1. Ti2Mn2CoIrGe2 (P-4m2, No. 115): r²SCAN mean atoms-in-molecules (AIM) charge on Ti 1.36 e, mean atoms-in-molecules (AIM) charge on Mn -0.08 e, mean atoms-in-molecules (AIM) charge on Co -0.68 e, mean atoms-in-molecules (AIM) charge on Ir -1.51 e, mean atoms-in-molecules (AIM) charge on Ge -0.18 e
2. CuCN2 (Cmcm, No. 63): r²SCAN avg. Bader vol. (Cu) 10.2 Å3, avg. Bader vol. (C) 6.3 Å3, avg. Bader vol. (N) 13.7 Å3
3. CsICl2 (R-3m): r2SCAN+rVV10 formation energy from the elements -1.39 eV per atom; vs experiment: formation enthalpy -1.324 eV/atom (powder, reaction calorimetry with aqueous silver nitrate)
4. BaTiS4 (C2/c, No. 15): r2SCAN+SOC valence-band spin splitting 0.00 meV, coefficient α of the SOC-induced valence-band spin splitting 0.00 eV Å, conduction-band spin splitting Δc 0.00 meV, CB spin-splitting coefficient α 0.00 eV Å
5. Cs2MgBr3Cl (Immm, No. 71): HSE06 computed bandgap energy 5.34 eV
6. ordered Zr0.25Ti0.75Zn (P4/mmm, No. 123): r²SCAN density of states at the Fermi level 0.22 per eV per atom
7. RbH2I3O9 (P1, No. 1): r²SCAN per-atom electron population of the occupied Rb(4p) states 6.0, barycentre of the filled part of the Rb 4p band referenced to the valence band edge Ev -8.25 eV, per-atom electron population of the occupied H(1s) states 0.3, barycentre of the filled part of the H 1s band referenced to the valence band edge Ev -6.53 eV, per-atom electron population of the occupied I(5p) states 2.3, barycentre of the filled part of the I 5p band referenced to the valence band edge Ev -4.95 eV
8. BaCuScTe2S (Cmcm, No. 63): r2SCAN+rVV10 electron effective mass me* along the a direction 0.27 m_0, me* along b 0.70 m_0, me*[001] 0.86 m_0